{"formula": "Co5Si", "sg": "P4/mmm", "case": "(101) surface, 7.4 Å film", "xc": "LDA", "magnetic moment [μ_B/atom]": 1.08}
{"formula": "I3 Tl1 (001) surface", "sg": "No. 62", "case": "thickness t = 4.8 Å", "xc": "optPBE-vdW", "remark": "doubtful: it includes the strain energy of another functional's geometry", "surface formation energy [J/m2]": 0.17}
{"formula": "Au2 Cu1 Sn3 (11-20) surface", "sg": "No. 182", "case": "thickness t = 7.4 Å", "xc": "r2SCAN", "average nearest-neighbour interatomic distance [Å]": 2.688, "geometric slab thickness excluding atomic radii [Å]": 5.777, "smallest interatomic separation [Å]": 2.668}
{"formula": "ReTe2", "sg": "P-1", "case": "sheet, 1 layer", "xc": "r2SCAN+D3(BJ)", "theoretical Eg^dir [eV]": 1.319}
{"formula": "B1 Ni1", "sg": "No. 63", "xc": "HSE06", "N(E) within ~0.4 eV of EF [states/eV per atom]": 0.196}
{"formula": "Zr2AlN", "sg": "P63/mmc", "xc": "HSE06", "N(E) within ~0.4 eV of EF [states/eV per atom]": 0.291}
{"formula": "Au1 Mg1 Pd1 Y1", "case": "(110) film, with a thickness of about 12 Å", "xc": "r2SCAN", "WF [eV]": 3.37}
{"formula": "Ag8 Pd1", "sg": "No. 139", "xc": "PBEsol", "average volume per atom [Å3/atom]": 16.4}
{"formula": "B2 Fe6 Si1", "sg": "No. 71", "case": "V_{Fe}^{0} center (3-fold site), pure-element reservoirs, 36-atom supercell", "xc": "LDA", "remark": "doubtful: it includes the strain energy of another functional's geometry", "formation energy [eV]": 2.19}
{"formula": "Mo1 S1 Se3 W1", "sg": "No. 10", "xc": "MS1", "directionally averaged hole effective mass (harmonic mean) [m₀]": 1.011}
{"formula": "Br2 I1 In1 K1", "sg": "No. 1", "xc": "r2SCAN", "remark": "doubtful", "effective mass of electrons [m₀]": 0.41}
{"formula": "Al1 Ga2 In1 P2 Sb2", "sg": "No. 1", "xc": "r2SCAN", "average volume per atom [Å3/atom]": 25.6}
{"formula": "Ag1 Pb1 S4 Sn1 Y1", "sg": "No. 10", "xc": "BEEF-vdW", "bulk modulus [GPa]": 57}
{"formula": "Be3ZnTe4", "sg": "P-43m", "case": "Ga substituting for Be, 1 in 12", "xc": "HSE06", "remark": "doubtful: it includes the strain energy of another functional's geometry", "substitution energy E_sub [eV]": 1.40}
{"formula": "Ba1 Ge2 Ni1 Sn1", "sg": "No. 107", "case": "Ag_{Ni} center, 1/5 substitution", "xc": "HSE06", "N(E) within ~0.4 eV of EF [states/eV per atom]": 0.293}
{"formula": "As2 In5 N2 P1 (11-20) surface", "sg": "No. 160", "case": "thickness t = 7.9 Å", "xc": "r2SCAN", "electron affinity χ [eV]": 4.52}
{"formula": "Sc5 Si3", "sg": "No. 193", "xc": "r2SCAN+SOC", "N(E) within ~0.4 eV of EF [states/eV per atom]": 0.605}
{"formula": "Ag2 Se3 Si1 (100) surface", "sg": "No. 36", "case": "thickness t = 18.0 Å", "xc": "r2SCAN", "electron affinity χ [eV]": 4.21}
{"formula": "Bi3 Cs4 Tl1", "sg": "No. 25", "xc": "LDA", "N(E) within ~0.4 eV of EF [states/eV per atom]": 0.458}
{"formula": "Al1 Au1 Lu1", "sg": "No. 157", "case": "Al_{i}^{0} center, pure-element reservoirs, 27-atom supercell", "xc": "vdW-DF", "remark": "doubtful: it includes the strain energy of another functional's geometry", "formation energy [eV]": 3.57}
{"formula": "Al1 La3 Mn1 S7", "sg": "No. 173", "case": "Y_{La} center, 1/6 substitution", "xc": "r2SCAN+rVV10", "remark": "not the ground state; doubtful: it includes the strain energy of another functional's geometry", "substitution energy E_sub [eV]": 0.48}
{"formula": "Nb3 Pt2 Ta2 Ti1", "sg": "No. 5", "xc": "HSE06", "N(E) within ~0.4 eV of EF [states/eV per atom]": 0.545}
{"formula": "Cd4ZnO5", "sg": "R3m", "case": "Ga substituting for Zn, 1 in 4", "xc": "HSE06", "theoretical largest energy gap near the Fermi level [eV]": 0.710, "theoretical ε(lowest unoccupied) − ε(highest occupied) [eV]": 0.000, "observed": "Cd0.8Zn0.2O (alloy, Fm-3m): optical gap 2.52 eV (film, Optical gap)"}
{"formula": "B19 MoRh", "sg": "No. 51", "xc": "LDA", "theoretical Eg [eV]": 0.00, "observed": "MoRh (phase not stated): band gap 0 eV (a metal, no gap)"}
{"formula": "B6 C1 Na1", "sg": "No. 38", "xc": "PBEsol", "ρ [g cm⁻³]": 2.595, "average nearest-neighbour interatomic distance [Å]": 1.752, "a-axis length [Å]": 4.743, "b [Å]": 9.471, "length of lattice vector c [Å]": 5.690, "mean Na–neighbor distance (12 nearest neighbors) [Å]": 2.473}
{"formula": "B2 Ca3 Ge1 Pd9", "sg": "No. 147", "case": "La_{Ca} center (12-fold site), 1/9 substitution", "xc": "r2SCAN", "a-axis length [Å]": 5.815, "length of lattice vector c [Å]": 8.793, "average bond length at the dopant site (12 nearest neighbors) [Å]": 2.973, "change in cell volume per atom [%]": 0.914}
{"formula": "Ni1 O6 Ta2", "sg": "No. 136", "case": "Fe_{Ni} center, 1/4 substitution", "xc": "r2SCAN", "total spin magnetic moment of the cell [Bohr magnetons]": 10, "maximum atom-resolved spin moment [Bohr magnetons]": 3.680}
{"formula": "In2Al5GaP6Sb2", "sg": "Pm", "xc": "r2SCAN", "mean Al–neighbor distance (4 nearest neighbors) [Å]": 2.474, "mean Ga–neighbor distance (4 nearest neighbors) [Å]": 2.517}
{"formula": "K1 Rb1 S4 Sb2 (100) surface", "sg": "No. 5", "case": "thickness t = 19.0 Å", "xc": "r2SCAN+D3(BJ)", "ionisation energy [eV]": 4.86}
{"formula": "Ca2 Mn1 O6 Sb1", "sg": "No. 12", "case": "Ge_{Sb} center, 1/4 substitution", "xc": "r2SCAN", "remark": "not the ground state", "total spin magnetic moment of the cell [Bohr magnetons]": 15, "maximum atom-resolved spin moment [Bohr magnetons]": 3.304}
{"formula": "Hf6 In2 N1 (0001) surface", "sg": "No. 164", "case": "thickness t = 15.3 Å", "xc": "HSE06", "theoretical Eg [eV]": 0.00}
{"formula": "Al1 Cu2 Zr5", "sg": "No. 12", "case": "Si_{Al} center, 1/4 substitution", "xc": "HSE06", "N(E) within ~0.4 eV of EF [states/eV per atom]": 0.634}